RbMgTeI in P3m1; GGA-PBEsol; static k value: 6.8
MgZn3Te3Se in Amm2; r²SCAN (remark: doubtful); static k value: 10.0
ordered Ba0.5Sr0.5Te in P4/mmm; GGA-PBEsol; static k value: 12.9
Ca2H3Cl in P-3m1; r²SCAN; static k value: 13.0
Rb3AuC4N4 in R3c, on the lattice of K3AuC4N4; r²SCAN; static k value: 5.5
Ag4TiSe4 in I-42m; GGA-PBEsol; static k value: 10.5
chalcopyrite lithium selenoindate; r2SCAN+D4; static k value: 8.2 [measured: LiInSe2 (orthorhombic, Pna21): static permittivity 8.5]
SrO in P63/mmc; GGA-PBEsol; static k value: 14.9 [measured: SrO (NaCl type, Fm-3m): static permittivity 13.2]
Al2Ga2GeSb2Te in C2; GGA-PBEsol (remark: doubtful); static k value: 16.4
FrTlI2 in R-3m; GGA-PBEsol; static k value: 10.2
CsCaI3 in Cmcm, on the lattice of CsPbI3; r²SCAN; static k value: 7.0
AlPS2Te2 in P1; r²SCAN; static k value: 10.2
BaSrBiInS5 in Cmc21; r²SCAN; static k value: 24.9
GeGa2O4 in Ama2, biaxial ε_∥ = +2%, (010) plane; r²SCAN; static k value: 9.0
rutile germanium(IV) oxide; DFT-LDA; static k value: 13.3 [measured: static permittivity 14.5 (single crystal, in the basal plane, infrared reflectance)]
BaSr2ZnSi2O8 in P-3m1; GGA-PBEsol; static k value: 21.1
magnesium orthogermanate in P-3m1; r²SCAN; static k value: 8.1
MgCd2ZnSe4 in Pm; GGA-PBEsol (remark: doubtful); static k value: 9.7
AuAlS2 in C2/c, biaxial ε_∥ = +1.5%, (001) plane; r²SCAN; static k value: 12.3
LaAuSe2 in C2/m, biaxial ε_∥ = -1%, (001) plane; r²SCAN; static k value: 14.1
NaCd2GaSe2S2 in Fmm2; r2SCAN+D3(BJ); static k value: 8.6
Li2MgCl2Br2 in Cmmm; r2SCAN+D4; static k value: 11.7
RbCd2BO3Cl2 in R32; GGA-PBEsol; static k value: 6.1
LaLuTa2O8 in C2; r2SCAN+D3(BJ); static k value: 21.0